DFT results

C₁₀H₁₄O₄Pt (P-1), (001) in-plane biaxial strain of -0.8%; HSE06+D3; cell volume per atom 9.2 Å³ per atom; vs expt.: unstrained C10H14O4Pt (P-1): volume 9.54 Å³/atom (200 K, diffraction)
C₇H₄F₂Se (P2₁/m); HSE06+D3; theoretical Eg^dir 2.199 eV
CaAg₂GeS₄ (I-42m), -0.5% strain applied along the [001] axis; HSE06; cell volume per atom 21.9 Å³ per atom
Co₇Ag (Fmm2), (001) in-plane biaxial strain of +3%; PBEsol; a 5.165 Å; b lattice parameter 8.363 Å; unit cell dimension c 8.541 Å; mass density 9.370 g/cm3; mean nearest-neighbour distance 2.448 Å; shortest bond length from Ag to its first coordination sphere 2.483 Å
Na₉PTe₃ (Pm-3m); PET-OMat-S (machine-learned potential); heat of formation -0.75 eV per atom
LiIrSn₂O₆ (R3); vdW-DF3-opt1; D(E) averaged from about 0.2 eV below to about 0.2 eV above EF 0.374 states/eV per atom
MgSe₂ (R-3m); WC; D(E) averaged from about 0.2 eV below to about 0.2 eV above EF 0.122 states/eV per atom
CoNi3Sn2 (P-3m1), -2.4% biaxial strain in the (0001) plane; BEEF-vdW; theoretical band gap 0.00 eV
C₁₆H₄F₆P₂S₂ (P-1); r2SCAN (remark: doubtful: it includes the strain energy of another functional's geometry); heat of formation -0.36 eV per atom
Co₂V₂O₇ (C2/c); HSE06; directionally averaged hole effective mass (harmonic mean) 2.796 m0; maximum atom-resolved spin moment 2.602 μ_B
Sr2LuInTe4 (P2/m), at 2 GPa; HSE06 (remark: doubtful: the gap is so narrow that the bands may be crossed or inverted); theoretical Eg^dir 0.839 eV
orthorhombic Ti₃Sn, sheared by +3.38% between the [100] and [010] axes; r2SCAN; D(E) averaged from about 0.2 eV below to about 0.2 eV above EF 0.932 states/eV per atom; E(ε) − E(0) 2.151 meV per atom; shear stress 1.009 GPa
MgCoSn (P4/nmm); PET-OMat-S (machine-learned potential); lowest optical phonon frequency at Γ (imaginary shown as negative) 99.71 cm⁻¹
SnHgS2 (P-3m1); PBEsol; elastic stiffness coefficient c44 5.46 GPa; ν_VRH 0.256
Ni₂Ge (P6₃/mmc), +1.6% strain applied along the [11-20] axis; v2-sregTM; D(E) averaged from about 0.2 eV below to about 0.2 eV above EF 0.608 states/eV per atom
SrCa₃Co₂Ag₂N₂ (Fmmm); HSE06; bulk modulus K 74 GPa